formula, symmetry, system, theory, remark, result, experiment
chalcopyrite magnesium silicon nitride, -, under an applied pressure of 5 GPa, DFT (PBEsol), -, calculated band gap 3.53 eV, "MgSiN2 (wurtzite-type superstructure, orthorhombic, Pna21) at ambient pressure: band gap 5.6 eV (powder, X-ray absorption and emission spectroscopy)"
KMnVF6, Imma, -, DFT (r2SCAN), -, magnetic moment 0.00 μB/atom, -
Hf2TeSeS2, -, "2D slab, under an in-plane biaxial strain of +1%", DFT (PBEsol), -, electron affinity 5.02 eV, -
InGa3Tl2P6, P-4m2, -, PET-OMAD-S (machine-learned potential), -, formation energy -0.13 eV/atom, -
Ag2Mn2Si2O7, Ama2, -, DFT (r2SCAN), -, magnetic moment 0.00 μB/atom, -
TaWN2, P3m1, +1.5% biaxial strain parallel to (0001), DFT (LDA), -, calculated band gap 0.00 eV, -
CuAl2B6, C2/m, -, DFT (PBE), doubtful: it includes the strain energy of another functional's geometry, formation energy 0.04 eV/atom, -
Ta2W3N5, P-6m2, +1.6% biaxial strain parallel to (0001), DFT (PBE), -, "density of states within about 0.2 eV of the Fermi level 0.380 states/eV per atom; energy relative to the unstrained cell 10.95 meV/atom; mean in-plane stress, positive in tension 10.24 GPa", -
GeSi4C5, Cm, "+3% uniaxial strain along [010], other dimensions held", HSE06@PBE, -, calculated smallest direct gap 2.971 eV, -
KFeHf2O6, Amm2, -, WC, not the ground state; doubtful: it includes the strain energy of another functional's geometry, formation energy -2.45 eV/atom, -
bismuth tantalate, I41/amd, "[001] axis strained by -3%, remaining dimensions unchanged", PET-OMAD-S+D3(BJ) (machine-learned potential), -, "energy relative to the unstrained cell 11.42 meV/atom; uniaxial stress, positive in tension -8.275 GPa", -
zirconium tetraiodide, P2/c, uniaxially strained by +1.2% along [100], DFT (LDA), -, "energy relative to the unstrained cell 0.262 meV/atom; uniaxial stress, positive in tension 0.180 GPa", -
ZnCdAl, P4mm, -, DFT (PBEsol), -, lattice constant a 2.912 Å; lattice constant c 6.398 Å; density 6.269 g/cm³; mean distance to the nearest neighbour 2.676 Å; shortest distance from Zn to its first shell of neighbours 2.701 Å; longest distance from Zn to its first shell of neighbours 2.912 Å, -
GeCO4, F-43m, -, DFT (PBE), -, volume 15.2 Å³/atom, -
SrZrPd4Si4, P4mm, -, rev-vdW-DF2, -, density of states within about 0.2 eV of the Fermi level 0.529 states/eV per atom, -
CdCu3SnSiO8, R3m, -, DFT (PBEsol), -, volume 11.2 Å³/atom, -
GeSi3, P-4m2, -, DFT (PBE), -, volume 21.1 Å³/atom, -
NbSi5C3Ge3, P3m1, -, DFT (PBEsol), -, formation energy 0.14 eV/atom, -
Sr2CaO3, P-3m1, -, rigid-ion Morse (force field), -, shear modulus (Hill average) 48.00 GPa; Young's modulus (Hill average) 121.9 GPa; elastic constant C11 147.0 GPa; elastic constant C12 50.34 GPa; elastic constant C13 66.02 GPa; elastic constant C33 135.4 GPa, -
FeNiO2, C2/m, +2% biaxial strain parallel to (100), DFT (PBE), doubtful, density of states within about 0.4 eV of the Fermi level 0.742 states/eV per atom, -
CuNi3, I4/mmm, under an applied pressure of 6 GPa, DFT (PBE), -, magnetic moment 0.37 μB/atom, -
SiSn, Cm, -, GFN1-xTB (tight binding), -, volume 26.8 Å³/atom, -
Ca2BiTaO6, I4/m, -, optB88-vdW, -, hole mass (harmonic mean over directions) 0.539 m_e, -
aluminum nitride, -, -0.8% biaxial strain parallel to (10-10), DFT (PBEsol), without LO-TO splitting, highest zone-center phonon 725 cm-1, "AlN (F-43m): highest zone-centre phonon 646 cm⁻¹ (film, infrared spectroscopic ellipsometry)"